Simulation summary

PBEsol run on TiHfO4 [P-421m], +2.4% biaxial strain in the (001) plane finished: volume per atom = 12 Å^3/atom
MACE-MPA-0 (machine-learned potential) run on CrTiC [P3m1] finished: lowest optical phonon frequency at Γ (imaginary shown as negative) = 183.3 1/cm
PET-MAD-S 1.6+D3(BJ) (machine-learned potential) run on Mg2STe [P3m1] finished: C44 = 16.06 GPa, Voigt-Reuss-Hill Poisson ratio ν_VRH = 0.326, polycrystalline longitudinal sound velocity = 4.697 km/s, transverse sound velocity vt of the polycrystalline aggregate = 2.387 km/s, Debye temperature from elastic constants = 264.7 K
RPBE run on TiO2 [P42/nmc] finished: volume per atom = 11 Å^3/atom [experiment: TiO2 (P42/mnm): volume = 10.41 Å³/atom (diffraction)]
HSE06@PBE run on BaSrZr2O6 [P4/mmm], +3.6% shear strain between [100] and [001] finished: calculated E_gap = 4.9 eV
PBE run on Ir finished: volume per atom = 15 Å^3/atom [experiment: volume = 14.15 Å³/atom (diffraction)]
PBEsol run on Sc2CoSiP4 [P-6m2] finished: density ρ = 3.197 g/cc, ⟨dNN⟩ = 2.335 Å, lattice parameter along the a axis = 3.822 Å, lattice constant c = 12.35 Å, mean first-shell distance at the P site = 2.370 Å
LDA run on PtZrSi [F-43m], -1.5% biaxial strain in the (001) plane finished: lowest optical phonon frequency at Γ (imaginary shown as negative) = 221.9 1/cm
PBEsol run on Zn3Mg2O5 [R3m], at 4.5 GPa finished: direction-averaged hole mass mh (harmonic mean) = 0.820 mₑ
CHGNet 0.3.0+D3(BJ) (machine-learned potential) run on tetragonal LaOCl, +3% biaxial strain in the (001) plane finished: volume per atom = 20 Å^3/atom [experiment: unstrained LaOCl (P4/nmm): volume = 19.47 Å³/atom (293 K, diffraction)]
GFN1-xTB (tight binding) run on MoTiS2Se2 [P3m1], -1.5% uniaxial strain along [1-100] (remark: doubtful: it relaxed to a cell whose proportions differ from the given one's by over 8%) finished: volume per atom = 18 Å^3/atom
PBE run on IrRu [P-6m2], -1% biaxial strain in the (10-10) plane finished: density of states within about 0.2 eV of the Fermi energy = 0.893 states/eV per atom, mean Fermi speed = 5.456 10⁵ m/s, energy difference ΔE with respect to the unstrained lattice = 6.458 meV atom⁻¹, direction-averaged in-plane stress σip (positive for tension) = -7.345 GPa
PBE+D3(BJ) run on CdPbSi2O7 [C2] finished: calculated minimum direct energy gap = 1.550 eV
PBE run on NbZrHf2N4 [Cmmm] (remark: doubtful: it includes the strain energy of another functional's geometry) finished: heat of formation = -1.6 eV per atom
revTPSS run on SnHfMg4Si2N8 [P1], on the lattice of Mg4SnGeSi2N8 finished: effective mass of electrons = 0.33 mₑ
PET-OMat-S (machine-learned potential) run on NiCoFe [Imm2], +3% uniaxial strain along [010] finished: energy difference ΔE with respect to the unstrained lattice = -4.036 meV atom⁻¹, uniaxial tensile stress (negative in compression) = 1.539 GPa